Hf2Ga3 (Fdd2) by r2SCAN -> cell volume per atom 17 Å³ per atom [experiment: volume 17.53 Å³/atom (diffraction)]
TlAgMnTe2 (No. 119) by r2SCAN+rVV10 -> cell volume per atom 28 Å³ per atom
HfPdAs (Pnma) by r2SCAN -> cell volume per atom 17 Å³ per atom
MnFeCrO4 (No. 74) by r2SCAN -> cell volume per atom 11 Å³ per atom
IrTe2Br (No. 51) by r2SCAN+rVV10 -> cell volume per atom 30 Å³ per atom
Lu2TeO6 (P21212) by HSE06 -> cell volume per atom 13 Å³ per atom
Gd3Au3Sb4 (No. 220) by r2SCAN+rVV10 -> cell volume per atom 24 Å³ per atom
AuXeF3 (No. 8) by r2SCAN+D4 -> cell volume per atom 21 Å³ per atom
Cr5O8 (P-1) by r2SCAN -> cell volume per atom 10 Å³ per atom
BaSrZnF6 (No. 107) by r2SCAN -> cell volume per atom 14 Å³ per atom
Eu2(SO4)F2 (C2) by r2SCAN -> cell volume per atom 15 Å³ per atom
IrTeI (P42/mmc) by rev-vdW-DF2 -> cell volume per atom 29 Å³ per atom
YAuTe2 (No. 113) by r2SCAN+rVV10 -> cell volume per atom 28 Å³ per atom
Y2BeB2O7 (No. 113) by r2SCAN -> cell volume per atom 10 Å³ per atom
KTaS3 (No. 36) by r2SCAN+rVV10 -> cell volume per atom 27 Å³ per atom
SrMg2P2 (P-3m1) by r2SCANh -> cell volume per atom 23 Å³ per atom
Mn2O7 (No. 35), treated as non-magnetic by PBE -> cell volume per atom 23 Å³ per atom [experiment: Mn2O7 (P21/c): volume 14.65 Å³/atom (diffraction)]
Mo2BC (Cmcm) by r2SCAN -> cell volume per atom 10 Å³ per atom
Cs3(OH)3·2H2O (No. 6) by r2SCAN+rVV10 -> cell volume per atom 14 Å³ per atom
YZrF7 (No. 74) by PBE -> cell volume per atom 22 Å³ per atom
ordered Rb0.5K0.5MgH3 (No. 123) by HSE06 -> cell volume per atom 13 Å³ per atom
CoNi3Ge3Sb (No. 6) by r2SCAN -> cell volume per atom 14 Å³ per atom
Li3ZnAlS4 (No. 4) by r2SCANh -> cell volume per atom 19 Å³ per atom
KLi2Be3P3 (No. 12) by r2SCAN -> cell volume per atom 18 Å³ per atom